First-principles data

Experimentally, undoped MgSe (zinc blende, F-43m) has a band gap of 4.05 eV (300 K).
Q: What does DFT (r2SCAN) give for the Nb_Mg defect in zincblende MgSe (1/27 substitution)?
A: The theoretical maximum gap around the Fermi energy is 1.948 eV and the theoretical E_gap (HOMO-LUMO) is 0.000 eV.

Task: estimate the DFT-PBEsol result for the Hg_Ga defect in Ga2Se2Te (space group I41md, no. 109) (1/16 substitution).
Answer: theoretical maximum gap around the Fermi energy 1.457 eV and theoretical E_gap (HOMO-LUMO) 0.000 eV

Q: What does r2SCAN+D3(BJ) give for Zn2CdMgO4 (space group P-42m, no. 111)?
A: The theoretical maximum gap around the Fermi energy is 1.313 eV and the theoretical E_gap (HOMO-LUMO) is 1.313 eV.

Task: estimate the hybrid DFT (HSE06) result for the V_Ti[0] defect in TiSi4C5 (space group Imm2, no. 44) (calculated in a cell of 50 atoms).
Answer: theoretical maximum gap around the Fermi energy 1.599 eV, theoretical E_gap (HOMO-LUMO) 1.599 eV and net μ_spin per cell 2 μB

Task: estimate the hybrid DFT (HSE06) result for the Cd_Hg[0] defect (site 2 of 5) in Hg5CdTe6 (space group Pm, no. 6) (calculated in a cell of 24 atoms).
Answer: theoretical maximum gap around the Fermi energy 0.234 eV and theoretical E_gap (HOMO-LUMO) 0.234 eV

Task: estimate the DD-RSH-CAM result for the Ge_Si defect (6-fold site) in benitoite-type BaSi4O9 (1/8 substitution).
Answer: theoretical maximum gap around the Fermi energy 8.487 eV and theoretical E_gap (HOMO-LUMO) 8.487 eV

Q: What does PBEsol+U give for Ga4Al3As7 (space group P1)?
A: The theoretical maximum gap around the Fermi energy is 0.978 eV and the theoretical E_gap (HOMO-LUMO) is 0.978 eV.

In the lab, undoped TiSrO3 (cubic perovskite, Pm-3m) shows a band gap of 3.2 eV.
Task: estimate the DFT-PBEsol result for the Ce_Sr defect in cubic TiSrO3 (12.5% Ce-doped) (remark: doubtful: the moment doesn't fit the electron count, so bands are partly filled on this k-mesh).
Answer: theoretical maximum gap around the Fermi energy 1.929 eV and theoretical E_gap (HOMO-LUMO) 0.000 eV

Experimentally, As2Te3 (C2/m) has a band gap of 0.46 eV (alpha, monoclinic).
Task: estimate the vdW-DF-C09 result for alpha-As2Te3.
Answer: theoretical maximum gap around the Fermi energy 0.451 eV and theoretical E_gap (HOMO-LUMO) 0.451 eV

Q: What does rMGGAC give for the P_As[0] defect (next to 4 In) in AlIn7P4As4 (space group Cmm2, no. 35) (calculated in a cell of 32 atoms)?
A: The theoretical maximum gap around the Fermi energy is 1.655 eV and the theoretical E_gap (HOMO-LUMO) is 1.655 eV.

Task: estimate the hybrid DFT (HSE06) result for the Se_Sb[0] defect (6-fold site) in a sheet of BiSb2GaSe6 (calculated in a cell of 20 atoms).
Answer: theoretical maximum gap around the Fermi energy 0.510 eV and theoretical E_gap (HOMO-LUMO) 0.000 eV

In the lab, GaTe (P63/mmc) shows a smallest direct gap of 1.45 eV (film, optical transmission).
Q: What does r2SCAN+D3(BJ) give for hexagonal GaTe?
A: The theoretical maximum gap around the Fermi energy is 0.535 eV and the theoretical E_gap (HOMO-LUMO) is 0.535 eV.

Measurements on undoped GeSe2 (P21/c) find a band gap of 2.74 eV (at an unstated temperature).
Q: What does DFT (r2SCAN) give for the V_Ge[0] defect in GeSe2 (space group I-42d, no. 122) (calculated in a cell of 30 atoms)?
A: The theoretical maximum gap around the Fermi energy is 2.007 eV and the theoretical E_gap (HOMO-LUMO) is 2.007 eV.

Task: estimate the hybrid DFT (HSE06) result for a neutral F interstitial in TiV2MoO10 (space group P4) (28-atom cell).
Answer: theoretical maximum gap around the Fermi energy 1.658 eV, theoretical E_gap (HOMO-LUMO) 1.042 eV, net μ_spin per cell 0.999 μB and maximum local spin moment 0.723 μB

Q: What does hybrid DFT (HSE06) give for Cl substituting for Te (site 3 of 6) in MgCd2Te3 (space group P3m1) (1 in 18)?
A: The theoretical maximum gap around the Fermi energy is 1.419 eV and the theoretical E_gap (HOMO-LUMO) is 0.000 eV.

Q: What does hybrid DFT (HSE06) give for Bi substituting for Sn in Sr4SnO6 (space group R-3c) (1 in 4)?
A: The theoretical maximum gap around the Fermi energy is 1.926 eV, the theoretical E_gap (HOMO-LUMO) is 1.133 eV, the net μ_spin per cell is 1 μB and the maximum local spin moment is 0.154 μB.

Q: What does MGGAC give for Bi2SrO4 (space group C2/m, no. 12)?
A: The theoretical maximum gap around the Fermi energy is 3.052 eV and the theoretical E_gap (HOMO-LUMO) is 3.052 eV.

When ZnCu2SiSe4 (Pmn21) is measured, the band gap is 2.2 eV (wurtz-stannite, 300 K, indirect).
Q: What does DFT (LDA) give for ZnCu2SiSe4 (space group Pmn21, no. 31)?
A: The theoretical maximum gap around the Fermi energy is 0.367 eV and the theoretical E_gap (HOMO-LUMO) is 0.367 eV.

Task: estimate the DFT (r2SCAN) result for the Si_Bi defect (site 2 of 2) in Bi2Sr2O5 (space group Pnma, no. 62) (1/8 substitution).
Answer: theoretical maximum gap around the Fermi energy 1.165 eV and theoretical E_gap (HOMO-LUMO) 0.758 eV

Q: What does DFT-PBEsol give for Hg2Cd3MgTe6 (space group C2, no. 5)?
A: The theoretical maximum gap around the Fermi energy is 0.432 eV and the theoretical E_gap (HOMO-LUMO) is 0.432 eV.

Q: What does HLE17 give for S substituting for O (next to 6 Ca) in Ca3MgO4 (space group P4/mmm) (1 in 16)?
A: The theoretical maximum gap around the Fermi energy is 4.279 eV and the theoretical E_gap (HOMO-LUMO) is 4.279 eV.

Task: estimate the hybrid DFT (HSE06) result for the V_O[0] defect (site 4 of 4) in Zn6CdMgO8 (space group P3m1, no. 156) (calculated in a cell of 32 atoms).
Answer: theoretical maximum gap around the Fermi energy 1.953 eV and theoretical E_gap (HOMO-LUMO) 1.953 eV

Experiment gives undoped HgCu2GeS4 (high-temperature orthorhombic, Pmn21) a band gap of 1.6 eV.
Task: estimate the hybrid DFT (HSE06) result for the Pd_Hg defect in stannite HgCu2GeS4 (space group I-42m, no. 121) (1/4 substitution).
Answer: theoretical maximum gap around the Fermi energy 0.367 eV and theoretical E_gap (HOMO-LUMO) 0.000 eV

Q: What does hybrid DFT (HSE06) give for the Te_Br defect (site 2 of 2) in CaH2PbO2Br2 (space group Cm, no. 8) (1/8 substitution)?
A: The theoretical maximum gap around the Fermi energy is 2.212 eV, the theoretical E_gap (HOMO-LUMO) is 0.040 eV, the net μ_spin per cell is 1 μB and the maximum local spin moment is 0.543 μB.